rhombohedral zirconium(II) bromide (ZrBr2) (R3m, no. 160)
functional: optB86b-vdW
E_form: -1.37 eV/atom
expt.: ZrBr2 (phase not stated): formation enthalpy = -418 kJ/mol

triclinic AgBi2F12 (P-1, no. 2)
functional: DFT (PBE)
average volume per atom: 18.0 Å³ per atom
expt.: volume = 15.20 Å³/atom (diffraction)

hexagonal UPdGa (P-62m, no. 189)
functional: DFT (PBE)
net spin moment: 0.76 μB/atom

HfOs2Si2 (I4/mmm)
functional: DFT (r2SCAN)
E_form: -0.60 eV/atom

LHO pyrochlore
functional: DFT (r2SCAN)
E_form: -3.85 eV/atom

triclinic Fe2Al3S7 (P1, no. 1)
functional: hybrid DFT (HSE06)
calculated band gap: 2.10 eV

D022 hafnium trialuminide
functional: DFT (r2SCAN)
average volume per atom: 17.0 Å³ per atom

NaTa2S4 (P-3m1)
functional: r²SCAN+rVV10
net spin moment: 0.00 μB/atom

MnInSn (P4/nmm)
functional: DFT (r2SCAN)
maximum on-site magnetic moment: 3.89 Bohr magnetons
net magnetization: 0.00 T
unsigned degree of spin polarisation at E_F: 0.0 %
E(lowest non-FM order) − E(FM): -18 meV per magnetic atom

monoclinic Mn5O8 (C2/m, no. 12)
functional: hybrid DFT (HSE06)
bandgap calculated with the HSE06 hybrid functional: 2.31 eV

cubic NiMnAc2O6 (Fm-3m, no. 225)
functional: PBE+U
ρ: 8.86 g cm⁻³

tetragonal Zr4MoCoSi2 (I4/mcm, no. 140)
functional: DFT (r2SCAN)
ρ: 6.79 g cm⁻³
energy relative to the most stable decomposition products: 117 meV/atom
cohesive energy per atom: 5.87 eV/atom
total DOS at the Fermi energy: 0.81 per eV per atom